Calculated properties

FeB-type titanium monoboride, (010) biaxial strain, ε = -1.2% / CHGNet 0.3.0 (machine-learned potential) / mean atomic volume: 11 Å³ per atom; vs expt.: unstrained TiB (Pnma): volume = 10.67 Å³/atom (diffraction)
Zr3S5Se (space group P3m1) / rev-vdW-DF2 / mean atomic volume: 23 Å³ per atom
Cu4Ag2Al9 (space group C2/m) / CHGNet 0.3.0 (machine-learned potential) / mean atomic volume: 15 Å³ per atom
Zr2MnZn (space group P4/mmm), at 7.5 GPa / HSE06 / mean atomic volume: 16 Å³ per atom